cubic Zr3Mg (Pm-3n) by LDA (remark: without LO-TO splitting) → highest-frequency Γ mode without LO–TO splitting 269 1/cm
tetragonal ordered Al0.25Sc0.5In0.25N (I4/mmm) by PBEsol (remark: doubtful) → hole eff. mass (directional harmonic avg.) 0.478 mₑ
BaSn3 (Pm-3m) by PBEsol → mass per unit volume 7.033 g cm⁻³, average nearest-neighbor distance ⟨d_NN⟩ 3.454 Å, unit-cell parameter a 4.884 Å, ⟨d_NN⟩ (Ba site, 12-fold coordination) 3.454 Å
Cs2GeSnBr2Cl4 (I4/mmm) by HSE06@PBE → calculated E_gap 1.07 eV
NaMoO3 (R-3c), started as R-3c by PBEsol → unit-cell parameter a 5.445 Å, c-axis lattice parameter 13.36 Å, mass per unit volume 4.849 g cm⁻³, average nearest-neighbor distance ⟨d_NN⟩ 2.059 Å, closest interatomic contact involving molybdenum 1.932 Å
monoclinic TiVO4 (P2_1/c), +1.5% (001) biaxial strain by LDA (remark: doubtful) → average DOS within approximately ±0.4 eV of the Fermi level 0.461 states/eV per atom, spin polarisation near the Fermi level 58.61 %
tetragonal Mn6CdGaC2 (P4/mmm) by WC → average DOS within approximately ±0.2 eV of the Fermi level 0.876 states/eV per atom, spin polarisation near the Fermi level -11.85 %, largest single-site spin moment (m_max) 2.945 μ_B
fcc Au by r²SCAN → atomic volume 17.6 Å^3/atom; vs measured: volume 16.88 Å³/atom (293 K, diffraction)
gamma-GeTe (Pnma), +1% (001) biaxial strain by LDA → calculated minimum direct band gap 0.566 eV
tetragonal GdCo2Si2 (I4/mmm), +1.2% axial strain in the [001] direction by PBE → average DOS within approximately ±0.2 eV of the Fermi level 0.582 states/eV per atom, spin polarisation near the Fermi level 7.03 %, largest single-site spin moment (m_max) 6.797 μ_B, strain-induced change in total energy 0.952 meV atom⁻¹, uniaxial stress σ (positive in tension) 1.915 GPa
AlVSe4, 2D sheet by PBE → vacuum work function 5.41 eV
tetragonal In2Te5 (I4/m) by HSE06 → calculated minimum direct band gap 1.419 eV